Calculated properties

rVV10 run on I2Mn (C2/m) finished: calculated density = 5.096 g/cm^3, nearest-neighbor distance averaged over all atoms = 2.910 Å, cell parameter a = 7.194 Å, length of lattice vector b = 4.134 Å, lattice parameter c = 7.186 Å, lattice angle β of the conventional cell = 109.7 degrees; vs measured: I2Mn (P-3m1): density 5.01 g/cm³
MACE-MPA-0 (machine-learned potential) run on ordered Hf0.5Zr0.5N (P4/nmm) finished: lowest optical phonon frequency at Γ (imaginary shown as negative) = 88.51 cm^-1
PET-MAD-S 1.6+D3(BJ) (machine-learned potential) run on ordered GaSe0.5S0.5 (P63mc), under biaxial strain of -1% in the (0001) plane finished: strain energy = 1.988 meV atom⁻¹, mean in-plane stress σ∥ (positive = tensile) = -1.421 GPa
DFT-r2SCAN run on hexagonal BaO3Ti (P63/mmc), uniaxial strain ε = -1% along [1-100] finished: mean atomic volume = 13 Å³ per atom; vs measured: unstrained BaO3Ti (P63/mmc): volume 13.21 Å³/atom (296 K, diffraction)
PET-OMat-S (machine-learned potential) run on Ir2Ni (Immm) finished: mean atomic volume = 13 Å³ per atom
DFT-PBEsol run on N6Nb2Ti3Zr (P4/mmm), uniaxial strain ε = +3% along [100] finished: density of states N(E) averaged over approximately EF ± 0.4 eV = 0.443 states/eV per atom, strain energy = 10.82 meV atom⁻¹, uniaxial normal stress (compression negative) = 11.43 GPa
SevenNet-0 (machine-learned potential) run on C15 TaV2, under biaxial strain of -3% in the (001) plane finished: strain energy = 19.64 meV atom⁻¹, mean in-plane stress σ∥ (positive = tensile) = -6.796 GPa
WC run on HfPtSi2 (Pmn21) (remark: doubtful: it includes the strain energy of another functional's geometry) finished: E_form = -0.7 eV atom⁻¹
r2SCAN+rVV10 run on AsNbPTa (Imm2) finished: calculated electronic band gap = 0.0 eV
DFT-PBEsol run on AlGaNP (P3m1) (remark: without LO-TO splitting) finished: top zone-centre optical mode = 664 cm^-1
DFT (LDA) run on TaPtTe4 (C2/m), at 4 GPa finished: density of states N(E) averaged over approximately EF ± 0.2 eV = 0.598 states/eV per atom
PET-MAD-S 1.6 (machine-learned potential) run on AgB2CuH8 (P3m1) finished: mean atomic volume = 9 Å³ per atom
RPBE run on CuGaSSe (Cc), +1.2% biaxial strain in the (100) plane finished: strain energy = 2.262 meV atom⁻¹, mean in-plane stress σ∥ (positive = tensile) = 1.309 GPa
DFT-PBE run on zinc-blende AlP (F-43m), under biaxial strain of -1.2% in the (110) plane finished: calculated density = 2.337 g/cm^3, nearest-neighbor distance averaged over all atoms = 2.368 Å, smallest first-neighbour distance of aluminum = 2.368 Å, maximum distance from Al to its first-shell neighbors = 2.380 Å, relative change in the (110) interplanar spacing = 0.776 %; vs measured: unstrained AlP (cubic, F-43m): density 2.4 g/cm³ (300 K)
CHGNet 0.3.0 (machine-learned potential) run on AlCGd3 (Pm-3m), under biaxial strain of +1% in the (001) plane finished: mean atomic volume = 24 Å³ per atom
DFT-r2SCAN run on LuMn2Si2 (I4/mmm) finished: mean atomic volume = 15 Å³ per atom
DFT-r2SCAN run on Fe3Sn (Pm-3m) finished: density of states N(E) averaged over approximately EF ± 0.2 eV = 0.404 states/eV per atom, mean Fermi speed = 5.543 10⁵ m/s, electron spin polarization in an energy window around EF = -16.21 %, max. atomic spin moment ms = 2.768 Bohr magnetons; vs measured: Fe3Sn (P63/mmc): ordered moment 2.27 μB (single crystal, for Fe, 2 K, SQUID saturation magnetisation per Fe)
DFT-PBE run on Si2N2O (Cmc21) finished: mean atomic volume = 12 Å³ per atom; vs measured: volume 11.82 Å³/atom (diffraction)
DFT-r2SCAN run on HfO8Si3 (C2/m) finished: calculated minimum direct band gap = 4.047 eV
DFT-PBEsol run on vacancy-ordered double perovskite Cl6Cs2Sn (Fm-3m) finished: mean atomic volume = 31 Å³ per atom; vs measured: volume 30.78 Å³/atom (diffraction)
DFT-PBEsol run on ordered Ga0.75Al0.25N (Pm), under biaxial strain of -1% in the (001) plane finished: mean atomic volume = 11 Å³ per atom
DFT-r2SCAN run on NaCu4S3 (P4/mmm) finished: E_form = -0.5 eV atom⁻¹
DFT-PBEsol run on Ag5CuSn2 (P21/m), uniaxial strain ε = +1.2% along [001] finished: density of states N(E) averaged over approximately EF ± 0.4 eV = 0.255 states/eV per atom, strain energy = 0.541 meV atom⁻¹, uniaxial normal stress (compression negative) = 0.863 GPa
DFT-PBE run on GdO3Sc (P3m1) finished: E_form = -3.4 eV atom⁻¹
DFT-r2SCAN run on GeO6SiZr (P2), under an applied pressure of 10 GPa finished: maximum distance from O to its first-shell neighbors = 1.921 Å, volumetric strain = -9.945 %
DFT (LDA) run on rutile TiO2 (P42/mnm), +3.6% biaxial strain in the (001) plane finished: calculated minimum direct band gap = 1.954 eV; vs measured: unstrained TiO2 (rutile, P42/mnm): smallest direct gap 3.2 eV
DFT-PBEsol run on tetragonal F2HK (remark: doubtful; without LO-TO splitting) finished: top zone-centre optical mode = 1641 cm^-1; vs measured: highest zone-centre phonon 1450 cm⁻¹ (infrared absorption between 90 and 293 K)
DFT-PBE run on Al2As3Ga2N (Cm) finished: average distance from the N site to its 4 nearest neighbors = 2.092 Å
LAK run on ordered Sn0.5Si0.5O2 (P2), uniaxial strain ε = -1.5% along [010] (remark: doubtful) finished: harmonic mean of the directional hole effective masses = 6.830 m_0
GFN1-xTB (tight binding) run on TiSi3Ge4 (P-43m) finished: calculated electronic band gap = 0.3 eV
PBE+D3(BJ) run on ReSTe (P-6m2) finished: cell parameter a = 3.313 Å, lattice parameter c = 12.74 Å, calculated density = 9.489 g/cm^3, nearest-neighbor distance averaged over all atoms = 2.553 Å
PET-OMat-S (machine-learned potential) run on SiTi (Cmmm) finished: mean atomic volume = 15 Å³ per atom